Computed values

Mn$_{3}$WO$_{6}$ (space group R$\bar{3}$, #148) / r2SCAN+U+rVV10 / mean atomic volume 11.9 A^3/atom [measured: volume = 11.96 Å³/atom (diffraction)]
enargite-type copper thiophosphate / DFT (r2SCAN) / mean atomic volume 17.1 A^3/atom [measured: volume = 17.52 Å³/atom (diffraction)]